CsAgF3 in I4/mcm
functional: r2SCAN
volume: 18 Å³/atom
measured: volume = 17.94 Å³/atom (diffraction)